Al8P3As4Sb [Pm], neutral antimony vacancy, 64-atom cell, chemical potentials of the pure elements by DFT-r2SCAN -> formation energy E_f 2.77 eV
FePSe [P21/c], neutral iron vacancy, 48-atom host supercell by DFT-HSE06 (remark: doubtful: the cells may differ in a second way, such as a distortion that only some of them made, so their differences needn't come from the stated change) -> theoretical HOMO-LUMO energy gap ΔEHL 0.789 eV
Mg2Zn3Se2Te3 [R3m], (11-20) facet, slab thickness = 8.5 Å by HISS+SOC -> theoretical minimum direct band gap 2.875 eV
zirconium cobalt nickel antimonide Zr2CoNiSb2 [I-42d], (110) facet, slab thickness = 8.5 Å by HISS (remark: doubtful: it includes the strain energy of another functional's geometry) -> specific surface energy 1.55 J/m²
cubic perovskite SrFeO3, substitutional aluminum on the iron site, 1 in every 8 substituted by PBEsol+DMFT -> largest long-lived d-shell local moment in the paramagnetic state 3.726 μ_B, maximum short-time (τ = 0) d-shell moment 3.888 μ_B
intermetallic YTi2Co2 [I4/mmm] by DFT-r2SCAN -> enthalpy of formation -0.21 eV atom⁻¹
Cd2Si2As3P [C2] by DFT-PBEsol -> cell volume per atom 22.9 Å^3/atom
Al3GaSb2As2 [Cmm2] by PET-MAD-S 1.6 (machine-learned potential) -> cell volume per atom 26.0 Å^3/atom
β-Ga2Se3 [Cc], Ti substituting for Ga (site 2 of 2), 1 in 12 by DFT-r2SCAN -> substitutional energy -0.57 eV
Mg2Cd2Se3Te [Cm] by DFT-HSE06 -> a 14.47 Å, lattice constant b 4.368 Å, unit-cell parameter c 7.523 Å
yttrium bismuth scandium oxide YBi2ScO6 [P1] by DFT-PBEsol -> enthalpy of formation -2.45 eV atom⁻¹
beryllium cadmium selenide BeCdSe2 [Pna21], (100) facet, slab thickness = 13.5 Å by PET-OMat-S (machine-learned potential) -> specific surface energy 0.29 J/m²
intermetallic Co4PdAl5 [P4/mmm], (110) facet, slab thickness = 7.9 Å by BEEF-vdW -> theoretical energy gap 0.00 eV
BaSr5S3I6 [Cm] by vdW-DF-cx (remark: doubtful: it includes the strain energy of another functional's geometry) -> excess enthalpy over a mechanical mixture of R-3m Sr2SI2 and R-3m Ba2SI2 3.212 meV per atom
TiGeO4 [C2/m], (100) surface, 14.0 Å film by DFT-HSE06 -> specific surface energy 1.23 J/m²
Zr2AsN [P4/mmm] by r2SCAN+D3(BJ)-ATM -> cell volume per atom 16.3 Å^3/atom
scotlandite (PbSO3), (010) facet, slab thickness = 5.3 Å by revTPSS -> electron affinity χ 2.61 eV
Sb2OS2 [Cmc21] by DFT-HSE06 -> theoretical minimum direct band gap 1.135 eV
magnesium cadmium zinc telluride MgCdZn2Te4 [R3m] by r2SCAN+D3(BJ)-ATM -> hole conductivity effective mass (directional harmonic mean) 0.303 m₀
Pt3TeS4Se [R3], freestanding sheet, 2-layer-thick film by HSE06+D3 (remark: doubtful) -> valence band maximum below the vacuum level 4.95 eV
intermetallic Ta2NbNi3Al6 [Cm], neutral niobium-on-aluminum antisite (site 3 of 6), 36-atom cell, chemical potentials of the pure elements by DFT-HSE06 (remark: doubtful: it includes the strain energy of another functional's geometry) -> formation energy E_f -0.16 eV
intermetallic ZrCoCu2 [Fmmm] by DFT-r2SCAN -> cell volume per atom 13.4 Å^3/atom
lead cadmium zinc selenide PbCd2ZnSe4 [Cm], (010) facet, slab thickness = 10.6 Å by DFT-HSE06 -> specific surface energy 0.15 J/m²
intermetallic RuPtNi2Al2 [P4mm], (110) facet, slab thickness = 5.9 Å by DFT (LDA) -> electron work function 4.98 eV
copper manganese germanide CuMn2Ge2 [Pmma], neutral carbon in an interstitial position, 30-atom host supercell by DFT-PBEsol -> DOS within ~0.4 eV of EF 0.593 states/eV per atom, spin polarization near the Fermi level -13.76 %, cell spin magnetic moment 17.8 μ_B, maximum spin magnetic moment on a single atom 2.015 μ_B
Nd2Fe2O3Se2 [I4/mmm] by EV93 -> net spin moment 1.50 μ_B/atom
barium terbium palladium oxide BaTb2PdO5 [P4/mbm] by DFT-PBEsol -> a 6.505 Å, unit-cell parameter c 5.837 Å, mass density 8.628 g/cm³, nearest-neighbor distance averaged over all atoms 2.184 Å, closest atom–atom distance 1.985 Å [expt.: a = 6.575, c = 5.856 Å (diffraction)]
CsHO [Pnma], (100) facet, slab thickness = 4.4 Å by r2SCAN+rVV10 -> electron affinity χ 0.51 eV
intermetallic NiAg3Cu2Al8 [Pm] by EAM (force field) (remark: doubtful: it relaxed to a cell whose proportions differ from the given one's by over 8%) -> cell volume per atom 15.7 Å^3/atom
Sc4SnC2Se [P-6m2] by TM -> DOS within ~0.4 eV of EF 0.241 states/eV per atom
hafnium silicide Hf2Si [P-62m] by DFT-r2SCAN -> DOS within ~0.4 eV of EF 0.474 states/eV per atom, modulus of rigidity (Hill average) 91.35 GPa, VRH-averaged elastic modulus E 226.6 GPa, C11 272.6 GPa, C12 82.43 GPa, C13 98.96 GPa
intermetallic La8Zn, (110)-oriented film, t_film ≈ 8 Å, surface ∥ parent {100}_cubic by DFT-r2SCAN -> electron work function 2.92 eV